Computed values

| Crystal | Symmetry | Functional | Cell volume per atom [Å^3/atom] | measured |
|---|---|---|---|---|
| A15 GeNb3 | - | HSE06+D3 | 16.1 | volume = 17.25 Å³/atom (diffraction) |
| celestine (O4SSr) | - | DFT (PBEsol) | 12.7 | volume = 12.78 Å³/atom (diffraction) |
| ErPdSb | F-43m | r2SCAN meta-GGA | 23.1 | - |
| chalcopyrite AgGaSe2 | - | vdW-DF3-opt2 | 25.0 | volume = 24.42 Å³/atom (diffraction) |
| rock-salt CsF | Fm-3m | DFT (PBE) | 28.6 | volume = 27.11 Å³/atom (diffraction) |
| Bi4GeTe7 | P-3m1 | optB88-vdW | 34.2 | - |
| pyrite-type OsTe2 | - | r2SCAN meta-GGA | 22.5 | volume = 21.81 Å³/atom (diffraction) |
| Ca2Fe2O5 | Pnma | r²SCAN+D4 | 12.2 | volume = 12.40 Å³/atom (diffraction) |